Q: What does GGA-PBE give for Sr2ZnTeO6 in Fm-3m, No. 225?
A: The longitudinal speed of sound in a polycrystal is 5.839 km/s, the transverse speed of sound in a polycrystal is 3.244 km/s and the elastic Debye temperature is 451.5 K.

Q: What does MACE-MPA-0 (machine-learned potential) give for GeSnSi4N8 in Pm, No. 6?
A: The longitudinal speed of sound in a polycrystal is 8.128 km/s, the transverse speed of sound in a polycrystal is 4.402 km/s and the elastic Debye temperature is 641.5 K.

Task: estimate the SevenNet-0 (machine-learned potential) result for Sn6Ge8Si3C3 in Pm, No. 6.
Answer: longitudinal speed of sound in a polycrystal 3.954 km/s, transverse speed of sound in a polycrystal 1.876 km/s and elastic Debye temperature 223.8 K

Task: estimate the LDA result for Al4AsP3 in P-43m.
Answer: longitudinal speed of sound in a polycrystal 7.243 km/s, transverse speed of sound in a polycrystal 4.063 km/s and elastic Debye temperature 489.9 K

Q: What does GGA-PBEsol give for Au6AsPS6 in R3, No. 146?
A: The longitudinal speed of sound in a polycrystal is 2.402 km/s, the transverse speed of sound in a polycrystal is 1.109 km/s and the elastic Debye temperature is 135.9 K.

Task: estimate the GGA-PBEsol result for Cd4Zn2Te3S3 in C2, No. 5.
Answer: longitudinal speed of sound in a polycrystal 3.777 km/s, transverse speed of sound in a polycrystal 1.840 km/s and elastic Debye temperature 205.1 K

Q: What does GFN1-xTB (tight binding) give for Al2Ga4P3As3 in P1?
A: The longitudinal speed of sound in a polycrystal is 5.055 km/s, the transverse speed of sound in a polycrystal is 2.819 km/s and the elastic Debye temperature is 330.8 K.

Task: estimate the PET-OMat-S+D3(BJ) (machine-learned potential) result for In4AsSb2P in Pm, No. 6.
Answer: longitudinal speed of sound in a polycrystal 3.734 km/s, transverse speed of sound in a polycrystal 1.933 km/s and elastic Debye temperature 205.1 K

Q: What does MACE-MPA-0 (machine-learned potential) give for InBAsP in I212121?
A: The longitudinal speed of sound in a polycrystal is 4.449 km/s, the transverse speed of sound in a polycrystal is 2.147 km/s and the elastic Debye temperature is 267.2 K.

Q: What does GGA-PBE give for Sc3Al2GaN6 in C2/m, No. 12?
A: The longitudinal speed of sound in a polycrystal is 9.097 km/s, the transverse speed of sound in a polycrystal is 5.255 km/s and the elastic Debye temperature is 800.3 K.

Q: What does GGA-PBEsol give for CsSbO3 in Pm-3m, No. 221?
A: The longitudinal speed of sound in a polycrystal is 5.961 km/s, the transverse speed of sound in a polycrystal is 3.627 km/s and the elastic Debye temperature is 493.2 K.

Task: estimate the CHGNet 0.3.0 (machine-learned potential) result for Au in Fm-3m, No. 225.
Answer: longitudinal speed of sound in a polycrystal 2.556 km/s, transverse speed of sound in a polycrystal 0.655 km/s and elastic Debye temperature 84.67 K
Measurements on Au (Fm-3m) find a longitudinal speed of sound of 3240 m/s (293 K, hard drawn), a transverse speed of sound of 1200 m/s (293 K, hard-drawn) and a Debye temperature of 165 K (fcc).

Task: estimate the bond-order (force field) result for zinc-blende CdSe in F-43m.
Answer: longitudinal speed of sound in a polycrystal 3.661 km/s, transverse speed of sound in a polycrystal 1.793 km/s and elastic Debye temperature 198.4 K
As measured, CdSe (P63mc) has a longitudinal speed of sound of 3.57 km/s (single crystal, low temperature, resonant Brillouin scattering), a transverse speed of sound of 1.54 km/s (single crystal, 300 K, piezoelectrically active shear mode) and a Debye temperature of 180 K.

Task: estimate the GGA-PBE result for zinc-blende HgSe in F-43m (remark: doubtful).
Answer: longitudinal speed of sound in a polycrystal 2.821 km/s, transverse speed of sound in a polycrystal 1.298 km/s and elastic Debye temperature 138.9 K
Experiment gives it a Debye temperature of 151 K.

Q: What does GGA-PBE give for antiperovskite Ca3NBi in Pm-3m, No. 221?
A: The longitudinal speed of sound in a polycrystal is 4.946 km/s, the transverse speed of sound in a polycrystal is 3.135 km/s and the elastic Debye temperature is 356.7 K.

Q: What does PET-OMAD-S (machine-learned potential) give for InGa3Al4P6As2 in Cm, No. 8?
A: The longitudinal speed of sound in a polycrystal is 5.843 km/s, the transverse speed of sound in a polycrystal is 3.222 km/s and the elastic Debye temperature is 384.3 K.

Q: What does GGA-PBEsol give for CsRbAg4I6 in Amm2, No. 38?
A: The longitudinal speed of sound in a polycrystal is 1.957 km/s, the transverse speed of sound in a polycrystal is 1.053 km/s and the elastic Debye temperature is 104.2 K.

Task: estimate the PET-OMAD-S (machine-learned potential) result for In3GaN3As in Cm, No. 8.
Answer: longitudinal speed of sound in a polycrystal 4.807 km/s, transverse speed of sound in a polycrystal 2.436 km/s and elastic Debye temperature 315.6 K

Task: estimate the PET-OMat-S (machine-learned potential) result for zinc-blende CdS in F-43m, No. 216.
Answer: longitudinal speed of sound in a polycrystal 4.128 km/s, transverse speed of sound in a polycrystal 2.010 km/s and elastic Debye temperature 226.4 K
Experimentally, CdS (P63mc) has a transverse speed of sound of 1.8 km/s (300 K) and a Debye temperature of 216 K (calorimetric, low-temperature limit, T = 0; Mn impurity present). Experimentally, CdS (wurtzite, P63mc) has a longitudinal speed of sound of 4.24 km/s.

Task: estimate the GGA-PBEsol result for In2AlGaO6 in R3.
Answer: longitudinal speed of sound in a polycrystal 6.682 km/s, transverse speed of sound in a polycrystal 3.627 km/s and elastic Debye temperature 547.6 K

Task: estimate the WC result for Si-I.
Answer: longitudinal speed of sound in a polycrystal 8.630 km/s, transverse speed of sound in a polycrystal 5.110 km/s and elastic Debye temperature 616.8 K
In experiments on it, the longitudinal speed of sound is 8.98 km/s (cubic, 0 K), the transverse speed of sound is 5845 m/s (diamond, 298 K) and the Debye temperature is 645 K (cubic, single crystal).

Q: What does SevenNet-0 (machine-learned potential) give for Al4BSb3As2 in Cm, No. 8?
A: The longitudinal speed of sound in a polycrystal is 4.646 km/s, the transverse speed of sound in a polycrystal is 2.325 km/s and the elastic Debye temperature is 267.3 K.

Q: What does PET-OMAD-S (machine-learned potential) give for AlGa3PSb3 in Pm, No. 6?
A: The longitudinal speed of sound in a polycrystal is 4.308 km/s, the transverse speed of sound in a polycrystal is 2.391 km/s and the elastic Debye temperature is 266.4 K.

Q: What does MACE-MPA-0 (machine-learned potential) give for Ga4AlSbAs4 in Cm, No. 8?
A: The longitudinal speed of sound in a polycrystal is 4.538 km/s, the transverse speed of sound in a polycrystal is 2.486 km/s and the elastic Debye temperature is 283.4 K.

Task: estimate the GGA-PBEsol result for K3NaTeSeO6 in P3, No. 143.
Answer: longitudinal speed of sound in a polycrystal 3.612 km/s, transverse speed of sound in a polycrystal 1.952 km/s and elastic Debye temperature 249.0 K

Task: estimate the GGA-PBE result for YGaO3 in R3c.
Answer: longitudinal speed of sound in a polycrystal 6.044 km/s, transverse speed of sound in a polycrystal 3.287 km/s and elastic Debye temperature 480.5 K

Q: What does LDA give for cubic SrTiO3 in Pm-3m?
A: The longitudinal speed of sound in a polycrystal is 8.407 km/s, the transverse speed of sound in a polycrystal is 4.921 km/s and the elastic Debye temperature is 719.3 K.
In experiments on it, the longitudinal speed of sound is 8.029 km/s (perovskite, cubic, 298 K, Hill average of single-crystal constants, ultrasonic pulse), the transverse speed of sound is 4.778 km/s (perovskite, cubic, 298 K, Hill average of single-crystal constants, ultrasonic pulse) and the Debye temperature is 515 K (from heat capacity below 9 K, on a single crystal).

Task: estimate the GGA-PBEsol result for TaNbP2O10 in P4mm.
Answer: longitudinal speed of sound in a polycrystal 6.691 km/s, transverse speed of sound in a polycrystal 3.699 km/s and elastic Debye temperature 536.6 K

Task: estimate the GGA-PBEsol result for Ga4Al2PN5 in C2, No. 5.
Answer: longitudinal speed of sound in a polycrystal 7.626 km/s, transverse speed of sound in a polycrystal 4.294 km/s and elastic Debye temperature 614.7 K

Q: What does r²SCAN give for Sn3PbSe4 in Pm-3m, No. 221?
A: The longitudinal speed of sound in a polycrystal is 3.787 km/s, the transverse speed of sound in a polycrystal is 2.148 km/s and the elastic Debye temperature is 234.8 K.

Task: estimate the PET-MAD-S 1.6 (machine-learned potential) result for zinc-blende GaAs in F-43m.
Answer: longitudinal speed of sound in a polycrystal 4.717 km/s, transverse speed of sound in a polycrystal 2.783 km/s and elastic Debye temperature 323.6 K
Experimentally, it has a longitudinal speed of sound of 5.24 km/s, a transverse speed of sound of 3.35 km/s (300 K) and a Debye temperature of 344 K (cubic).

Q: What does PET-MAD-S 1.6 (machine-learned potential) give for Ga2BAl3N6 in P31m?
A: The longitudinal speed of sound in a polycrystal is 9.391 km/s, the transverse speed of sound in a polycrystal is 5.585 km/s and the elastic Debye temperature is 859.4 K.